First-principles data

Compound & Space group & Case & Functional & Remark & Result & experimental value \\
\hline
MgYPd4 & F-43m & - & PET-OMat-S (machine-learned potential) & - & frequency of the lowest Γ-point optical mode (negative values denote imaginary frequencies) 18.94 cm^-1 & - \\
Cu$_2$CdSnSeTe$_3$ & Cm, #8 & -1.5% uniaxial strain along [010] & r²SCAN & - & unit-cell parameter a 8.697 Å; b 8.580 Å; cell length c 7.489 Å; density ρ 5.955 g/cc; nearest-neighbor distance averaged over all atoms 2.539 Å; shortest Se–neighbor distance in the first coordination shell 2.425 Å & - \\
CoIn$_2$ & I4/mcm, #140 & - & HSE & doubtful & frequency of the lowest Γ-point optical mode (negative values denote imaginary frequencies) 17.86 cm^-1 & - \\
zinc blende cadmium monosulfide & - & -1% uniaxial strain along [001] & rVV10 & - & theoretical smallest valence-to-conduction band gap at the same k-point 0.752 eV & unstrained CdS (sphalerite, F-43m): band gap 2.42 eV (298 K) \\
TaPt$_2$ & I4/mmm, #139 & - & GGA-PBEsol & - & density of states N(E) averaged over approximately E$_F$ ± 0.2 eV 0.411 states/eV per atom; Fermi velocity averaged over the Fermi surface 5.143 10⁵ m/s; Hill-averaged shear modulus G$_H$ 75.04 GPa; Young's modulus E in the Hill approximation 206.5 GPa; c$_{11}$ 322.6 GPa; c$_{12}$ 299.4 GPa & - \\
rhombohedral boron nitride & - & +3% uniaxial strain along [11-20] & rev-vdW-DF2 & - & V/N 9.0 A^3/atom & unstrained BN (F-43m): volume 5.91 Å³/atom (diffraction) \\
YRu$_2$AlSi & I4mm, #107 & - & r²SCAN & - & density ρ 6.645 g/cc; nearest-neighbor distance averaged over all atoms 2.522 Å; unit-cell parameter a 4.306 Å; cell length c 9.329 Å; avg. NN distance at the Al site (5 neighbors) 2.471 Å & - \\
CaScLi$_2$Ga$_2$ & P-3m1, #164 & +4.5% biaxial strain in the (0001) plane, other dimensions held & r²SCAN & - & frequency of the lowest Γ-point optical mode (negative values denote imaginary frequencies) 67.85 cm^-1 & - \\
monoclinic Cu2GeS3 & Cc & +1.6% uniaxial strain along [001] & r2SCAN+D3(BJ) & - & strain energy per atom 1.383 meV per atom; uniaxial tensile stress (negative in compression) 1.547 GPa & - \\
Ru2AgCu5 & P4/mmm & - & HSE & doubtful: it includes the strain energy of another functional's geometry & formation enthalpy 0.30 eV per atom & - \\
Li2AgF3 & Immm & - & WC & - & theoretical smallest valence-to-conduction band gap at the same k-point 2.368 eV & - \\
MgCdHgSe$_3$ & Cm, #8 & - & M06-2X & - & theoretical bandgap energy 3.81 eV & - \\
LuAgSSe & R-3m & +3% biaxial strain in the (11-20) plane & r2SCAN+D3(BJ) & - & strain energy per atom 7.504 meV per atom; mean biaxial stress (tension positive) 1.782 GPa & - \\
lanthanum orthoniobate & F-43m, #216 & - & r²SCAN & - & frequency of the lowest Γ-point optical mode (negative values denote imaginary frequencies) 43.02 cm^-1; one-third of the trace of the high-frequency dielectric tensor 2.253; orientationally averaged refractive index in the long-wavelength limit 1.501; birefringence n$_∥$ − n$_⊥$ relative to the optic axis 0.000 & LaNbO4 (fergusonite, C2/c): refractive index 2.094 (single crystal, middle principal value) \\
KIrSe$_2$ & R-3m, #166 & - & GGA-PBEsol & without LO-TO splitting & highest phonon wavenumber at q = 0 (without LO–TO splitting) 220 cm^-1 & - \\
Sb$_2$S$_2$Te & R-3m, #166 & +1.5% biaxial strain in the (0001) plane, other dimensions held & rev-vdW-DF2 & - & strain energy per atom 3.507 meV per atom; mean biaxial stress (tension positive) 1.557 GPa & - \\
Mg2InBi & P4/mmm & - & r²SCAN & - & unit-cell parameter a 4.837 Å; cell length c 4.259 Å; density ρ 6.206 g/cc; nearest-neighbor distance averaged over all atoms 3.222 Å; average distance between Mg and its 12 nearest neighbours 3.288 Å & - \\
Ti4RuPd & P4/mmm & - & r²SCAN & - & V/N 15.5 A^3/atom & - \\
Na$_2$SrSnTe$_4$ & I-42m, #121 & - & HSE & - & theoretical bandgap energy 1.16 eV & - \\
1T-PtS2 & P-3m1 & +2.25% shear strain between [1-100] and [0001] & HSE06+D3 & - & theoretical bandgap energy 1.37 eV & unstrained PtS2 (P-3m1): band gap 0.95 eV \\
Mg$_2$NbPd$_3$ & P4/mmm, #123 & -1% biaxial strain in the (100) plane & HSE & - & V/N 15.6 A^3/atom & - \\
Hg$_2$MgZn$_3$S$_6$ & Cm, #8 & - & GGA-PBEsol & - & incompressibility 67 GPa & - \\
BeAg2SiS4 & I-4 & - & EV93 & - & one-third of the trace of the high-frequency dielectric tensor 5.821; orientationally averaged refractive index in the long-wavelength limit 2.413; birefringence n$_∥$ − n$_⊥$ relative to the optic axis -0.100 & - \\
LiScPtSn & F-43m, #216 & +1% biaxial strain in the (001) plane & GGA-PBEsol & - & V/N 16.9 A^3/atom & - \\
B$_2$PSb & P-4m2, #115 & on the lattice of B2PAs & B3PW91 & - & theoretical smallest valence-to-conduction band gap at the same k-point 1.722 eV & - \\
Mg$_4$ZnS$_3$Se$_2$ & R3m, #160 & -0.5% biaxial strain in the (0001) plane & vdW-DF-cx & - & strain energy per atom 0.303 meV per atom; mean biaxial stress (tension positive) -0.460 GPa & - \\
Ag$_2$CdSiS$_4$ & Pmn2$_1$, #31 & +1.2% shear strain between [010] and [100] & HSE & - & theoretical bandgap energy 2.21 eV & unstrained Ag2CdSiS4 (Pmn21): band gap 2.56 eV (powder, diffuse reflectance) \\
Nb4Ta3Mo2 & P-3m1 & on the lattice of Nb4W3Mo2 & r2SCAN+SOC & - & density of states N(E) averaged over approximately E$_F$ ± 0.2 eV 0.982 states/eV per atom & - \\
CaBiSe3 & C2/m & - & HSE & - & formation enthalpy -0.92 eV per atom & - \\
C15 ZrCr2 & Fd-3m & - & rVV10 & without LO-TO splitting & highest phonon wavenumber at q = 0 (without LO–TO splitting) 338 cm^-1 & - \\
InGaBP3 & Cm & - & LDA & - & hole effective mass (harmonic mean over directions) 0.208 m_0 & - \\
RbYIn$_2$I$_6$ & R3, #146 & - & r²SCAN & - & V/N 48.3 A^3/atom & - \\